Computed values

Calculations on FeCoP (Amm2) with MACE-MPA-0 (machine-learned potential) yield a frequency of the lowest Γ-point optical mode (negative values denote imaginary frequencies) of 62.17 cm-1. With GGA-PBEsol, we obtain for an isolated sheet of platinum ditelluride an ionization potential of 4.76 eV. With GFN1-xTB (tight binding), we obtain for Ag3ClBr2 (P-3m1) (remark: without LO-TO splitting) a maximum zone-center phonon frequency (no LO-TO splitting) of 184 cm-1. With LDA, we obtain for Hf2CrN3 (C2/m) (C2/m order) a near-Fermi-level density of states (DOS, window half-width ≈ 0.4 eV) of 0.373 states/eV per atom, a spin polarization near the Fermi level of -32.08 % and a highest spin moment of any atom of 1.299 Bohr magnetons. Calculations on CsCl-type caesium iodide with GGA-PBE yield an a-axis length of 4.664 Å, a D_calc of 4.251 g/cm3 and a ⟨d_NN⟩ of 4.040 Å. When CsI (Pm-3m) is measured, a = 4.57 Å (298 K) and the density is 4.51 g/cm³ (298 K, unactivated). Calculations on ordered Hf0.5Zr0.5N (P-3m1) with MACE-MPA-0 (machine-learned potential) yield a c44 of 92.22 GPa, a Poisson's ratio from the Hill-averaged bulk and shear moduli of 0.277, an aggregate compressional wave velocity V_P of 6.408 km/s, a transverse elastic wave velocity in the polycrystal of 3.557 km/s and a Debye temperature derived from elastic moduli of 511.0 K. Calculations on Zn6S5Te (Cm) with PET-OMAD-S (machine-learned potential) yield a compression modulus of 69 GPa. With MACE-MPA-0 (machine-learned potential), we obtain for Fe6CoNi (P4/mmm) (remark: without LO-TO splitting) a maximum zone-center phonon frequency (no LO-TO splitting) of 267 cm-1.